Calculated properties

Task: estimate the PET-OMAD-S+D3(BJ) (machine-learned potential) result for Mg3Bi2S2Cl8 (C2/m, monoclinic) (remark: without LO-TO splitting).
Answer: highest zone-center phonon 472 cm⁻¹

Q: What does PBE+D3(BJ) give for Sb2Te3 (Pnma) (remark: without LO-TO splitting)?
A: The highest zone-center phonon is 166 cm⁻¹.
In the lab, Sb2Te3 (rhombohedral) shows a highest zone-centre phonon of 165 cm⁻¹ (A1g mode).

Q: What does MACE-MPA-0+D3(BJ) (machine-learned potential) give for LaTiAl2O6 (I-42m) (remark: without LO-TO splitting)?
A: The highest zone-center phonon is 787 cm⁻¹.

Q: What does PET-OMAD-S (machine-learned potential) give for ScTaMgAs (Pmmn, orthorhombic) (remark: without LO-TO splitting)?
A: The highest zone-center phonon is 286 cm⁻¹.

Q: What does DFT-PBEsol give for YInF6 (P4/mmm, tetragonal) (remark: without LO-TO splitting)?
A: The highest zone-center phonon is 556 cm⁻¹.

Q: What does DFT-PBE give for tetragonal SiS2 (I-42d, tetragonal) (remark: without LO-TO splitting)?
A: The highest zone-center phonon is 532 cm⁻¹.
In the lab, SiS2 (bulk chain structure of edge-sharing tetrahedra, Ibam) shows a highest zone-centre phonon of 630 cm⁻¹ (Raman).

Task: estimate the CHGNet 0.3.0 (machine-learned potential) result for θ-TaN (P-6m2, hexagonal) (-0.5% biaxial strain in the (0001) plane) (remark: without LO-TO splitting).
Answer: highest zone-center phonon 535 cm⁻¹

Q: What does MACE-MPA-0 (machine-learned potential) give for Ni9Pt2Co (P4/mmm, tetragonal) (remark: without LO-TO splitting)?
A: The highest zone-center phonon is 255 cm⁻¹.

Task: estimate the DFT-PBE result for Pb3Zr2O7 (I4/mmm, tetragonal) (remark: without LO-TO splitting).
Answer: highest zone-center phonon 668 cm⁻¹

Q: What does DFT-PBEsol give for wurtzite GaAs (P6_3mc, hexagonal) (-0.75% biaxial strain in the (0001) plane) (remark: without LO-TO splitting)?
A: The highest zone-center phonon is 273 cm⁻¹.
In experiments on GaAs (P63mc), the highest zone-centre phonon is 267 cm⁻¹ (nanostructure, Raman scattering at room temperature).

Task: estimate the DFT-r2SCAN result for hexagonal K3Sb (at 4.5 GPa) (remark: without LO-TO splitting).
Answer: highest zone-center phonon 179 cm⁻¹

Task: estimate the SevenNet-0 (machine-learned potential) result for Ag2CuSn (Pm, monoclinic) (remark: without LO-TO splitting).
Answer: highest zone-center phonon 162 cm⁻¹

Q: What does DFT-PBE give for Zn2Pb (Fd-3m) (remark: without LO-TO splitting)?
A: The highest zone-center phonon is 160 cm⁻¹.

Task: estimate the MEAM (force field) result for wurtzite AlN (P6_3mc, hexagonal) (remark: without LO-TO splitting).
Answer: highest zone-center phonon 803 cm⁻¹
When AlN (F-43m) is measured, the highest zone-centre phonon is 646 cm⁻¹ (film, infrared spectroscopic ellipsometry).

Q: What does GFN1-xTB (tight binding) give for ZrMoS4 (P-6m2, hexagonal) (remark: doubtful: it relaxed to a cell whose proportions differ from the given one's by over 8%; without LO-TO splitting)?
A: The highest zone-center phonon is 366 cm⁻¹.

Q: What does PET-OMat-S (machine-learned potential) give for Fe2Co5 (I4/mmm, tetragonal) (remark: without LO-TO splitting)?
A: The highest zone-center phonon is 285 cm⁻¹.